Simulation summary

crystal	symmetry	case	theory	remark	volume [Å³ per atom]	measured
CdBaO$_{2}$	Pnma, no. 62	-	MACE-MPA-0 (machine-learned potential)	-	17.8	volume = 16.86 Å³/atom (diffraction)
GaCuNi$_{2}$	P4/mmm, no. 123	-	r2SCAN+SOC	-	11.3	-
Ga$_{3}$Hf	Fmmm, no. 69	-	PBEsol	-	16.5	Ga3Hf (I4/mmm): volume = 17.01 Å³/atom (diffraction)
NbTiO$_{4}$	Cmmm, no. 65	-	r²SCAN	-	11.1	-
PdSe$_{2}$Br$_{6}$	P$\bar{1}$, no. 2	4 GPa	rev-vdW-DF2	-	25.7	-
Ag$_{2}$Te	P6$_{3}$/mmc, no. 194	-	LDA	-	20.9	Ag2Te (P21/c): volume = 22.56 Å³/atom (297 K, diffraction)
NbSi4C5	I-4	-	vdW-DF3-opt1	-	11.2	-
GaLaAgCa	F$\bar{4}$3m, no. 216	-	PET-OMat-S (machine-learned potential)	-	26.5	-
GaAg$_{2}$ScS$_{4}$	I$\bar{4}$, no. 82	-	MS-B86bl	-	23.4	-
TlYSe$_{2}$	P6$_{3}$/mmc, no. 194	(0001) biaxial strain, ε = -1%	PBEsol	-	27.4	-
ScFClI	R3m, no. 160	-	r2SCAN+D3(BJ)	-	21.9	-
AlGa$_{2}$In$_{2}$N$_{5}$	I$\bar{4}$m2, no. 119	-	r²SCAN	-	12.7	-
Fe4Al3Si	P4/mmm	-	r²SCAN	doubtful: it relaxed to a cell whose proportions differ from the given one's by over 8%	11.8	-
BaLaZn3In	P3m1	-	WC	-	25.9	-
Nb$_{2}$Ta$_{2}$AsN$_{3}$	Pmm2, no. 25	(001) biaxial strain, ε = +1.6%	MACE-MPA-0 (machine-learned potential)	doubtful: it relaxed to a cell whose proportions differ from the given one's by over 8%	12.9	-
AsFCl2	Cm	at a pressure of 3 GPa	rVV10	-	21.3	-
Ba$_{2}$SeS	P4/mmm, no. 123	-	revPBE0	-	35.5	-
WTa$_{2}$SiC$_{4}$	P3m1, no. 156	(0001) biaxial strain, ε = +0.8%	LDA	-	12.7	-
Pt3RhCu2Al6	I4mm	-	PET-OMAD-S (machine-learned potential)	-	13.7	-
Mg$_{4}$BeS$_{3}$Te$_{2}$	R3m, no. 160	-	r2SCAN+D3(BJ)	-	24.5	-
In4AsPBi2	I-4	-	LAK	-	34.4	-
RuLaBa$_{2}$O$_{6}$	R$\bar{3}$, no. 148	+2% [0001] uniaxial strain	PET-OMat-S+D3(BJ) (machine-learned potential)	not the ground state	15.8	unstrained RuLaBa2O6 (P-1): volume = 15.59 Å³/atom (diffraction)
K$_{6}$OTe$_{2}$	Fm$\bar{3}$m, no. 225	-	PBEsol	-	32.9	-
Ti$_{2}$WHfC$_{4}$	R3m, no. 160	-	vdW-DF3-opt1	-	10.6	-